DFT results

According to r²SCAN, the (101) surface of CaMg4Au (Pmma) (ending in Ca over Mg) has an E_vac − EF of 3.0 eV.
At the r²SCAN+rVV10 level, the beta-CsSnI3 (100) surface (I termination above CsSnI, from the bulk band edges) shows an EA of 4.0 eV.
According to r²SCAN, the BaIrP (110) surface (P213, no. 198) (Ba termination above BaIrP) has a γ_surf of 0.9 J/m2.
According to r²SCAN+rVV10, the (010) surface of Zn(N3)2 (P21/c) (ending in N over N) has a tensile surface stress τ averaged over in-plane directions of 0.2 N/m.
According to r²SCAN, the ScRh3Si7 (11-23) surface (R-3c, no. 167) (Si termination above 2 Si) has an E_vac − EF of 4.8 eV.
According to r²SCAN+rVV10, the Ag(AsF6)2 (2-10) surface (P-1, no. 2) (2 F (out of Ag(AsF6)2) termination above AgAs2F10 (out of Ag(AsF6)2) and Ag(AsF6)2) has an Ag magnetic moment (topmost sites, within atomic spheres) of 0.56 Bohr magnetons.
According to r²SCAN+rVV10 with HSE06 band edges, Sb vacancy in Ba2GeSb4S10 (P42/mbc) (site 8h at 0.13 0.41 0) (remark: further charges may be stable) has a ZPL (e⁻ capture at q = 0) of 1.36 eV, a lattice reorganization energy λ (e⁻ capture, initial q = 0) of 0.68 eV, an avg. phonon energy (e⁻ capture at q = 0) of 22 meV, a lower bound to the Huang-Rhys S factor for electron capture at a centre in charge state 0 of 31.6, a classical activation energy for non-radiative electron capture by a centre of charge 0 of 0.17 eV and a vertical emission energy for radiative electron capture by the 0 state of 0.67 eV.
At the HSE level, the Rb3BiSe3 (110) surface (P213, no. 198) (Se termination above Rb, from the bulk band edges) shows an ionization potential of 5.3 eV.
At the r²SCAN with HSE06 band edges level, the Cl(O) defect in pseudowollastonite-type BaGeO3 (8f position, fractional coordinates 0.22, 0.41, 0.39, synthesis conditions most favouring the defect) shows a formation energy E_f of the defect with charge +1 for a Fermi level at the top of the valence band of -1.32 eV, a formation energy E_f of the defect with charge 0 for a Fermi level at the top of the valence band of 2.13 eV and a formation energy E_f of the defect with charge -1 for a Fermi level at the top of the valence band of 5.03 eV.
According to DD-RSH-CAM, Se vacancy in Y2MgSe4 (Fd-3m) (remark: further charges may be stable) has a transition level ε(+/2+) measured from the VBM of 2.32 eV, a transition level ε(+/2+) measured down from the CBM of 0.34 eV, a transition level ε(0/+) measured from the VBM of 2.50 eV and a transition level ε(0/+) measured down from the CBM of 0.16 eV.
At the r²SCAN with HSE06 band edges level, the Ta(W) defect in scheelite-type BaWO4 (remark: further charges may be stable) shows an unpaired electron number in the q = +1 state of 0.00, an unpaired electron number in the q = 0 state of 1 and an unpaired electron number in the q = -1 state of 0.00.
According to HSE, the V(Se) defect in Sn3TeSe8 (R-3m, no. 166) (Wyckoff site 18h, x = 0.16, y = 0.84, z = 0.08) (remark: further charges may be stable) has a transition level ε(+/2+) measured from the VBM of 0.26 eV, a transition level ε(+/2+) measured down from the CBM of 0.05 eV, a transition level ε(0/+) measured from the VBM of 0.29 eV and a transition level ε(0/+) measured down from the CBM of 0.01 eV.
According to r²SCAN+rVV10, the (133) surface of SeS (Fddd) (ending in SeS over SeS and SeS, from the bulk band edges) has an ionization potential of 5.2 eV.
As measured, V6O13 (Pc) has a volume of 11.54 Å³/atom (95 K, diffraction). At the r²SCAN+U level, V6O13 (Fmmm, no. 69) shows an atomic volume of 11 Å³/atom.
At the r²SCAN level, the Ti2Pt2AlSb (101) surface (I-42d, no. 122) (Pt termination above TiSb, from the bulk band edges) shows an ionization potential of 4.7 eV.
According to r²SCAN, the (0001) surface of Sr3Fe2RuO9 (P-3m1) (ending in SrO3 over Ru) has an E_vac − EF of 4.3 eV.
According to HSE, a random solid solution of MgTe1−xSex (x = 0.511) (F-43m, no. 216) has a calculated Eg (with SOC) of 2.90 eV and a calculated band-gap bowing of 1.66 eV.
At the HSE level, the V(Sn) defect in Ti2SnO6 (P-31m, no. 162) (remark: further charges may be stable) shows a transition level ε(+/2+) measured from the VBM of 0.36 eV, a transition level ε(+/2+) measured down from the CBM of 3.12 eV, a transition level ε(0/+) measured from the VBM of 1.13 eV, a transition level ε(0/+) measured down from the CBM of 2.34 eV, a transition level ε(4-/0) measured from the VBM of 1.39 eV and a transition level ε(4-/0) measured down from the CBM of 2.09 eV.
According to r²SCAN with HSE06 band edges, the Zn(Sc) defect in KSc2F7 (Cmmm, no. 65) (remark: further charges may be stable) has a ZPL (e⁻ capture at q = 0) of 5.35 eV, a lattice reorganization energy λ (e⁻ capture, initial q = 0) of 2.57 eV, an avg. phonon energy (e⁻ capture at q = 0) of 59 meV, a lower bound to the Huang-Rhys S factor for electron capture at a centre in charge state 0 of 43.7, a classical activation energy for non-radiative electron capture by a centre of charge 0 of 0.75 eV and a vertical emission energy for radiative electron capture by the 0 state of 2.78 eV.
According to r²SCAN with HSE06 band edges, the F(O) defect in Ca2LaNbO6 (R3, no. 146) (9b site (0.07, 0.67, 0.28)) (remark: further charges may be stable) has a luminescence band width at 300 K for capture of a hole by the defect with charge 0 of 0.68 eV.
According to r²SCAN, the (11-1) surface of CaIrO4 (P21) (ending in O over O, O and Ca and, on the other side, ending in O over O, O and O) has a mean surface energy γ of 0.78 J/m2 and an average of the principal surface stresses (mean of both faces, tension positive) of 1.2 N/m.
At the r²SCAN level, the ZnO (11-20) surface (P63mc, no. 186) (ZnO termination above ZnO) shows a tensile surface stress τ averaged over in-plane directions of -0.5 N/m.
According to r²SCAN with HSE06 band edges, K on Ba's site in Ba2InGaO5 (Imma) (remark: further charges may be stable) has an unpaired electron number in the q = 0 state of 1 and an unpaired electron number in the q = -1 state of 0.00.
At the r²SCAN with HSE06 band edges level, Sr on In's site in ZnInGaO4 (R3m) (in the growth that favours it most) (remark: further charges may be stable) shows a formation energy E_f of the defect with charge +1 for a Fermi level at the top of the valence band of 3.58 eV, a formation energy E_f of the defect with charge 0 for a Fermi level at the top of the valence band of 2.73 eV and a formation energy E_f of the defect with charge -1 for a Fermi level at the top of the valence band of 3.42 eV.
At the r²SCAN+U level, the Fe(BF4)F (110) surface (C2/c, no. 15) (F termination above BF, from the bulk band edges) shows an ionization potential of 7.7 eV.
According to r²SCAN, the (100) surface of Pb2O3 (P21/c) (ending in Pb over O and O) has a γ_surf of 0.4 J/m2.
At the HSE level, As(Te)-As(Te) in CdTe (remark: the host may rearrange around As_Te(+1)) shows a pairing energy (> 0 is attractive) for (As(Te)-As(Te))²⁺ from As(Te)⁺ + As(Te)⁺ of 0.77 eV.
According to r²SCAN with HSE06 band edges, the V(O) defect in triclinic BiNbO4 (Wyckoff position 2i (0.46, 0.17, 0.86)) has a transition level ε(0/2+) measured from the VBM of 2.83 eV and a transition level ε(0/2+) measured down from the CBM of 1.01 eV.
According to r²SCAN+rVV10, ordered HfSe1.5S0.5 (P-3m1, no. 164) has an atomic volume of 25 Å³/atom.
According to HSE, the Ba3V2O7 (112) surface (I4/mmm, no. 139) (BaO termination above 2 O, from the bulk band edges) has an EA of 2.5 eV.
According to r²SCAN, the LiNbO3-type MgTiO3 (11-20) surface (R3c, no. 161) (O termination above O and O) has a vertical relaxation of surface oxygen (negative towards the centre of the slab) of -0.68 Å.
According to r²SCAN, an excess electron self-trapped as a small polaron in orthorhombic Y2W3O12 has a polaron binding energy of 0.78 eV, a level position below the CBM of 2.16 eV and a lattice deformation energy of 1.38 eV.